Task: estimate the EAM (force field) result for Co10Pd5Ni in Pm (+1% uniaxial strain along [001]).
Answer: strain energy 0.728 meV atom⁻¹ and σ (uniaxial, tension positive) 1.879 GPa

Q: What does PBE+SOC give for a two-dimensional (2D) nanosheet of SnSb₂Te₄ (+0.8% in-plane biaxial strain)?
A: The electron affinity (EA) is 4.56 eV.

Task: estimate the SevenNet-l3i5 (machine-learned potential) result for Mg4GeSiO8 in P3m1.
Answer: K0 112 GPa

Q: What does HSE06@PBE give for YGa₂AlN₄ in Pm ((001) biaxial strain, ε = -0.8%)?
A: The theoretical bandgap is 2.55 eV.

Experiment gives unstrained LiTaO3 (R3c) a smallest direct gap of 4.9 eV (298 K).
Q: What does PBE0@PBE give for LiTaO3 in C2/c (-2% biaxial strain in the (100) plane)?
A: The theoretical lowest direct bandgap is 6.743 eV.

Q: What does GFN1-xTB (tight binding) give for SnGe in Imm2 ((100) biaxial strain, ε = -1.2%)?
A: The volume per atom is 28.2 Å3/atom.

Measurements on Si (Fd-3m) find a volume of 20.02 Å³/atom (298 K, diffraction).
Task: estimate the GFN1-xTB (tight binding) result for Si.
Answer: volume per atom 22.0 Å3/atom

Q: What does PBE+D3(BJ) give for HfZrTiTe₆ in P3m1?
A: The E_f is -0.79 eV per atom.

Task: estimate the PBEsol result for a sheet of In2SeS (+2.4% biaxial strain in its plane).
Answer: avg. NN distance rNN 2.598 angstrom, separation of the outermost nuclei along the surface normal 5.144 angstrom, d_min(In–first shell) 2.556 angstrom and first-shell In bond distance (max.) 2.773 angstrom

Task: estimate the PBE result for Cu2CaO2 in C2/c (on the lattice of Cu2PbO2) (remark: doubtful).
Answer: me* 1.55 m0

Q: What does LDA give for In₂Al₃NP₄ in R3m (at p = 2 GPa)?
A: The volume per atom is 19.4 Å3/atom.

Measurements on unstrained Zr3Al3C5 (P63/mmc) find a band gap of 0 eV (metallic, no gap).
Task: estimate the PBEsol result for Zr₃Al₃C₅ in P6₃/mmc (with the lattice vectors of Ti₃Al₃C₅).
Answer: theoretical bandgap 0.00 eV

Experimentally, BaTiO3 (P4mm) has a band gap of 3.1 eV (undoped, approximate).
Q: What does PBE give for tetragonal perovskite BaTiO₃ ((100) biaxial strain, ε = -1.5%)?
A: The theoretical bandgap is 1.89 eV.

Task: estimate the PBEsol result for GaAl₃N₄ in P-43m (ε_biax = +1.6% in the (001) plane, all other strains zero).
Answer: me* 0.40 m0

Q: What does LDA give for a sheet of VSnSe4 (+2% uniaxial strain along a shortest lattice vector)?
A: The DOS within ~0.2 eV of EF is 0.469 states/eV per atom.

Q: What does PBE+D3(BJ) give for Sn2SSe2Te in P3m1 (on the lattice of Mo2SSe2Te)?
A: The theoretical bandgap is 0.00 eV.

Q: What does PET-OMat-S (machine-learned potential) give for Cs₂BaHfS₄ in P-3m1 (remark: without LO-TO splitting)?
A: The maximum zone-center phonon frequency (no LO-TO splitting) is 261 cm^-1.

Task: estimate the PBEsol result for GaAlSe₃ in R-3 (remark: doubtful: the gap is so narrow that the bands may be crossed or inverted).
Answer: theoretical lowest direct bandgap 0.242 eV

Task: estimate the PBE result for TiMoC in P3m1.
Answer: volume per atom 12.6 Å3/atom

Q: What does r²SCAN give for Hg₂SSe in P-4m2 (uniaxially strained by +1% along [001], zero transverse strain)?
A: The lowest optical phonon frequency at Γ (imaginary shown as negative) is 15.38 cm^-1.

Q: What does HSE03 give for a two-dimensional (2D) nanosheet of AsSbSeTe₂?
A: The electron affinity (EA) is 4.03 eV.

Task: estimate the SevenNet-0 (machine-learned potential) result for WMo7N8 in Cm.
Answer: K0 349 GPa

Task: estimate the PBEsol result for GeSi₃ in P3m1 (ε_biax = +2.4% in the (0001) plane, all other strains zero).
Answer: avg. NN distance rNN 2.397 angstrom, d_min(Si–first shell) 2.380 angstrom and first-shell Si bond distance (max.) 2.431 angstrom

Q: What does revPBE+SOC give for α-Hf?
A: The DOS within ~0.2 eV of EF is 0.790 states/eV per atom.

Task: estimate the MACE-MPA-0 (machine-learned potential) result for MnCoNi₆ in P4/mmm.
Answer: G_VRH 100.3 GPa, E_Hill 256.7 GPa, elastic stiffness coefficient c11 285.4 GPa, elastic stiffness coefficient c12 152.8 GPa, elastic stiffness coefficient c13 147.4 GPa and elastic stiffness coefficient c33 284.2 GPa

Q: What does PBE give for CsMnAs₂Te₇ in C2?
A: The mean Mn-site bond distance (CN = 6) is 2.674 angstrom.

Task: estimate the PBE result for Al6P5N in P31m (-1.2% biaxial strain in the (0001) plane).
Answer: volume per atom 18.6 Å3/atom

Task: estimate the PBE result for a sheet of GeS (on the lattice of GeSe).
Answer: electron affinity (EA) 3.53 eV

Q: What does B3LYP give for ZnSiN₂ in R3m?
A: The theoretical bandgap is 2.58 eV.

Q: What does PBEsol give for a two-dimensional (2D) nanosheet of HfW₂S₃Se₃ (+1% in-plane biaxial strain) (remark: without LO-TO splitting)?
A: The maximum zone-center phonon frequency (no LO-TO splitting) is 401 cm^-1.

Q: What does PBE+U give for Eu2Cu3P2As2 in Ibam?
A: The volume per atom is 19.5 Å3/atom.

Q: What does rSCAN give for RuWO₅ in I4mm (at p = 1.5 GPa)?
A: The DOS within ~0.2 eV of EF is 0.361 states/eV per atom, the spin polarisation near the Fermi level is -40.66 % and the maximum local spin moment is 0.963 μ_B.